Computed values

NbAs (niobium monoarsenide) (I4_1md) | PET-MAD-S 1.6+D3(BJ) (machine-learned potential) | cell volume per atom 17.3 Å³/atom; vs expt.: volume = 17.39 Å³/atom (diffraction)
In5Sc3N8 (Cmm2), Zn substituting for In (site 3 of 4), 20% Zn | PBEsol | length of lattice vector a 6.871 Å | b-axis lattice constant 6.891 Å | lattice parameter c 9.831 Å | ⟨dNN⟩ (dopant site, 4-fold coordination) 2.037 Å | relative variation of the volume per atom -3.026 %
NbW2Mo2 (C2/m) | PBE | density of states within about 0.2 eV of the Fermi energy 0.465 states/eV per atom
Hf4C3N (Pm-3m), neutral Hf self-interstitial, vs. pure elements, 32 atoms/cell | TPSS (remark: doubtful: it includes the strain energy of another functional's geometry) | formation enthalpy 11.45 eV
VTiCN (R3m), substitutional Nb impurity at the Ti site, 1-in-7 replacement | PBEsol | density of states within about 0.4 eV of the Fermi energy 0.427 states/eV per atom
InGa2AlO6 (R3), neutral antisite Ga on the In sublattice, vs. pure elements, 40 atoms/cell | r2SCAN | formation enthalpy -0.59 eV
α-quartz GeO2 (P3121), (0001) surface, 5.8 Å film | HSEsol | EA 5.99 eV
CdZnSeTe (P3m1), (11-20) facet, 8.6 Å slab | HSE06@PBE | theoretical bandgap energy 2.50 eV
TiO2 (Pnma), (010) surface, 7.4 Å film | RPBE+U (remark: doubtful: it includes the strain energy of another functional's geometry) | surface energy 0.31 J/m2; vs expt.: TiO2 (rutile, P42/mnm): mean surface energy = 2.2 J/m² (surface enthalpy)
NiCu2, (010)-oriented slab, thickness ≈ 11 Å, Ag substituted for the outermost Cu | PBEsol | ⟨dNN⟩ 2.453 Å | separation of the outermost nuclei along the surface normal 9.446 Å | substituent–host NN distance in the slab 2.461 Å
GaAlSb2 (Pm), substitutional In impurity at the Ga site (site 2 of 3), 1-in-6 replacement | r2SCAN | theoretical width of the largest electronic gap close to EF 0.753 eV | theoretical occupied-unoccupied gap 0.753 eV
AlGaAs2 (P3m1), (11-20) facet, 8.0 Å slab | HSE06@PBE | E_vac − E_VBM 5.72 eV
Bi4Sb2Te9, substitutional Ti impurity at the Sb site in a sheet, 1-in-4 replacement | PBEsol (remark: doubtful) | work function 4.26 eV
rhombohedral GeSe (R3m), sheet, 2 layers | PBE (remark: doubtful) | EA 3.48 eV; vs expt.: GeSe (Pnma): electron affinity = 4.27 eV (ionisation energy less the band gap)
MgO (magnesium monoxide) (Fm-3m), (110) facet, 7.4 Å slab | RPBE+D3 (remark: doubtful: it includes the strain energy of another functional's geometry) | surface energy 2.81 J/m2; vs expt.: MgO (Fm-3m): mean surface energy = 1 J/m² (298 K, in vacuum)
HfZrCN (Pmn2_1), (100) facet, 4.8 Å slab | r2SCAN+D3(BJ) | theoretical bandgap energy 0.00 eV
Al2PAs (R3m), (11-20) facet, 9.9 Å slab | SCAN | EA 4.58 eV
rock-salt zirconium(IV) carbide | PBE | heat of formation -0.93 eV/atom; vs expt.: formation enthalpy = -184.6 kJ/mol, or -0.9566 eV/atom (cubic, NaCl-type)
FeB-type hafnium monosilicide (Pnma) | PBE | length of lattice vector a 6.909 Å | b-axis lattice constant 3.799 Å | lattice parameter c 5.253 Å | density ρ 9.951 g cm⁻³ | ⟨dNN⟩ 2.594 Å | shortest interatomic distance 2.476 Å; vs expt.: a = 6.889, b = 3.772, c = 5.223 Å (diffraction, on the paper's own axes), density = 10.27 g/cm³ (FeB type)
MgZn3Te4 (Pmm2) | r2SCAN | length of lattice vector a 4.374 Å | b-axis lattice constant 8.779 Å | lattice parameter c 6.215 Å
Mn2ZnS3 (Immm) | PBEsol (remark: not the ground state) | bulk elastic modulus 67 GPa
Ge3Si (R3m), (11-20) surface, 9.9 Å film, hydrogen-capped | LDA | EA 3.69 eV
B20 RuGe (P2_13), (001) facet, 9.7 Å slab | WC (remark: doubtful: it includes the strain energy of another functional's geometry) | surface energy 1.82 J/m2
BiSbAsPO8 (Pm) | PBEsol | harmonic mean of the directional hole effective masses 0.932 m₀ | highest zone-center phonon frequency of the computed cell 1009 cm⁻¹
rutile HfO2 (P42/mnm) | PBEsol | length of lattice vector a 4.811 Å | lattice parameter c 3.198 Å
Sc2InN3 (I4/mmm), (110) surface, 4.5 Å film | LDA | ⟨dNN⟩ 2.133 Å | vertical distance between the film's topmost and bottommost nuclei 2.344 Å | shortest interatomic distance 2.079 Å
Sn3GeO8 (I-42m) | r2SCAN | heat of formation -1.71 eV/atom
β-gallium monosulfide, substitutional As impurity at the S site, 1-in-16 replacement | r2SCAN+D3(BJ) | net spin magnetisation per cell 0.938 μ_B | maximum site-projected spin moment 0.205 μ_B
B8AsP3Sb4 (I-4m2) | MACE-MPA-0 (machine-learned potential) | cell volume per atom 15.2 Å³/atom
β-moly disilicide, (0001) facet, 4.4 Å slab | LDA | work function 4.71 eV; vs expt.: MoSi2 (I4/mmm): work function = 4.73 eV
GaAlN2 (P3m1), (11-20) surface, 4.8 Å film | HSE06@PBE | EA 3.60 eV
TaTi3Zn2Si2 (Fmm2) | PBEsol | cell volume per atom 14.6 Å³/atom